First-principles data

B2 MgY in Pm-3m by PET-OMat-S (machine-learned potential) → average volume per atom 27.4 A^3/atom; vs experiment: volume 27.20 Å³/atom (diffraction)
AgCl in P63mc by DFT-LDA → relative energy (rocksalt phase = 0) 40.79 meV atom⁻¹
HfMoTe4, 2D form, biaxial in-plane strain ε = +1.6% by GGA-PBE (remark: doubtful: the cells may differ in a second way, such as a distortion that only some of them made, so their differences needn't come from the stated change) → workfunction 5.25 eV
Hf2ZrRuN4 in Pmmm, -1.6% biaxial strain in the (001) plane by revTPSS → computed bandgap 0.00 eV
GeSe2, 2D form, same cell size and shape as GeS2 by GGA-PBE → avg. NN distance r_NN 2.365 Å, distance between the outermost atomic planes 3.166 Å, mean Se-site bond distance (CN = 2) 2.365 Å
monoclinic NiP2 in C2/c by r²SCAN (remark: without LO-TO splitting) → highest optical phonon frequency at Γ 470 1/cm
ordered K0.8Na0.2Cl in Immm, pressurized to 4 GPa by GGA-PBE → average volume per atom 26.0 A^3/atom
BaSrPt10 in P6/mmm by GGA-PBE → N(E) within ~0.4 eV of E_F 0.743 states/eV per atom